Crystal & Symmetry & Case & expt. & Functional & Result \\
\hline
HfZrCu & No. 107 & - & - & DFT (r2SCAN) & shear modulus 54 GPa; Young's modulus 141 GPa \\
Ti5Pt5AlGe2Si2 & I-4m2 & (105) surface & - & DFT (r2SCAN) & surface energy 1.75 J/m² \\
WB2S4 & P3m1 & - & - & r2SCAN+rVV10 & formation energy -0.66 eV per atom \\
Mg₂TiO₃ & No. 166 & - & - & DFT (r2SCAN) & net magnetic moment 0.00 μB per atom \\
Pr₂MgSn₄ & No. 62 & - & - & DFT (PBEsol) & density 6.92 g/cm³; states at Fermi level 0.35 per eV per atom \\
Ti₄N₄F & No. 139 & double counting: following, bands: r2scan, kelvin: 600, wavelength: 633 & - & r2SCAN+DMFT at 600 K with no U on the anions & paramagnet's gap in DMFT's optics 0.0 eV; reflectance at 633 nm by DMFT 64 %; absorption coefficient at 633 nm by DMFT 44.7 per μm; weight of the conductivity under 0.5 eV by DMFT, as a share of the bands' 91 %; solar absorptance of a metal's flat surface by DMFT 41 %; daylight transmittance of a 10 nm film by DMFT 76 % \\
NH₄Ga₄F₁₂(01-11) & No. 156 & - & - & DFT (r2SCAN) & surface energy 0.06 J/m² \\
Ag₄SbPS₆(010) & No. 8 & - & - & DFT (r2SCAN) & surface energy 0.18 J/m² \\
Cs2AgGaBr4Cl2 & I4/mmm & - & - & r2SCAN+rVV10 & calculated least direct gap 0.63 eV \\
Sc₂S₃ & No. 70 & - & - & strained cells' stresses (r2SCAN) & longitudinal modulus, as AMSET was given it 117 GPa \\
AlAsO4 & I-4 & - & - & DFT (r2SCAN) & lattice thermal conductivity along a at 300 K by the Boltzmann equation in r2SCAN 8.55 W/(m K); lattice thermal conductivity along b at 300 K by the Boltzmann equation in r2SCAN 8.55 W/(m K); lattice thermal conductivity along c at 300 K by the Boltzmann equation in r2SCAN 5.76 W/(m K); free path beyond which half of the heat is carried at 300 K by the Boltzmann equation in r2SCAN 15.0 nm; mean lattice thermal conductivity with one isotope of each element at 300 K by the Boltzmann equation in r2SCAN 7.63 W/(m K); share of the heat-carrying phonons' scattering that is by four-phonon collisions at 300 K by the Boltzmann equation in r2SCAN 42.3 % \\
TiW₂Tc & No. 51 & - & - & DFT (r2SCAN) & density 13.82 g/cm³; energy above competing phases 34 meV/atom; cohesive energy 6.99 eV/atom; states at Fermi level 0.46 per eV per atom \\
Cd2SeS & I-42d & - & - & DFT (r2SCAN) & bulk modulus 56 GPa \\
T′-phase La₂CuO₄ & - & - & La2CuO4 (Cmce): volume 13.58 Å³/atom (diffraction) & r2SCAN+U & volume 14.4 Å³ per atom \\
CsYHf₂Te₆ & No. 36 & temperature: 900, bands: hse06, carriers: holes, doping: 19 & - & AMSET without the carriers' screening of phonons (r2SCAN's bands fitted to HSE06's, with spin-orbit coupling) & Seebeck coefficient with 10¹⁹ holes per cm³ at 900 K by AMSET 284 μV/K; peak power factor with holes at 900 K by AMSET 4.6 μW/(cm K²); peak power factor with holes at 900 K by AMSET along the best axis 7.1 μW/(cm K²); ratio of the best axis's peak power factor with holes at 900 K by AMSET to the worst axis's at that doping 1000; peak figure of merit with holes at 900 K for an assumed lattice 0.35 \\
BaBi₃Ge₃As₅O₂₄ & No. 143 & temperature: 300 & - & Boltzmann equation in the hybrid HSE06 & mean lattice thermal conductivity at 300 K by the Boltzmann equation in HSE06 5.89 W/(m K); lattice thermal conductivity in its worst direction at 300 K by the Boltzmann equation in HSE06 2.96 W/(m K); ratio of the best direction's lattice thermal conductivity to the worst's at 300 K by the Boltzmann equation in HSE06 2.48; mean width of the phonons, as a share of their frequency, at 300 K by the Boltzmann equation in HSE06 1.23 %; share of the lattice thermal conductivity that is tunnelling between modes at 300 K by the Boltzmann equation in HSE06 8.18 % \\